Simulation summary

Q: What does DFT-HSE06 give for TlLi2BiCl6 (R-3)?
A: The CBM effective mass is 0.79 m_e.

Q: What does DFT-PBEsol give for trigonal Ge2Bi2Te5?
A: The CBM effective mass is 0.13 m_e.

Task: estimate the DFT-r2SCAN result for zinc-blende CdSe (F-43m).
Answer: CBM effective mass 0.09 m_e
In the lab, CdSe (F-43m) shows an electron mass of 0.119 m_e (film, doped, 10.5 nm, 4.2 K, cyclotron resonance).

Task: estimate the TASK result for COTe (No. 160) (uniaxial [11-20] strain of +2%) (remark: doubtful).
Answer: CBM effective mass 1.74 m_e

Q: What does mTASK give for ZnPb3Se3Te (No. 25)?
A: The CBM effective mass is 0.49 m_e.

Q: What does HISS give for C4H8N2S2 (No. 15) (P = 6 GPa)?
A: The CBM effective mass is 1.46 m_e.

Task: estimate the GAM result for WMoTl2SrO8 (No. 160).
Answer: CBM effective mass 2.34 m_e

Task: estimate the MS1 result for wurtzite BeO (P63mc) (-3.6% uniaxial strain along [1-100]).
Answer: CBM effective mass 0.59 m_e

Task: estimate the DFT-HSE06 result for sodium chloride (NaCl3) (No. 166) (under uniaxial strain of +1% in the [1-100] direction, other dimensions fixed).
Answer: CBM effective mass 0.75 m_e

Q: What does HSE06+D3 give for C6H6BIO2 (No. 2)?
A: The CBM effective mass is 1.74 m_e.

Task: estimate the r2SCAN+rVV10 result for indium tin chromium chloride (InSnCrCl6) (No. 143) (strained +3% in shear between [1-100] and [11-20]) (remark: doubtful).
Answer: CBM effective mass 1.67 m_e

Task: estimate the r2SCAN+D3(BJ) result for C4F6 (No. 166) (P = 1.5 GPa) (remark: doubtful).
Answer: CBM effective mass 4.97 m_e

Q: What does DFT-r2SCAN give for RbClF6 (No. 166) (remark: doubtful)?
A: The CBM effective mass is 1.95 m_e.

Q: What does rVV10 give for C8H18N2O4 (No. 12) (P = 1 GPa)?
A: The CBM effective mass is 2.23 m_e.

Q: What does DFT-HSE06 give for MgZrTe2 (P63/mmc) (at 2 GPa) (remark: doubtful: two programs disagree under PBEsol)?
A: The CBM effective mass is 0.54 m_e.

Q: What does DFT (LDA) give for an ultrathin sheet of scandium aluminum chloride (ScAlCl6) (biaxial strain ε∥ = +3%)?
A: The CBM effective mass is 1.53 m_e.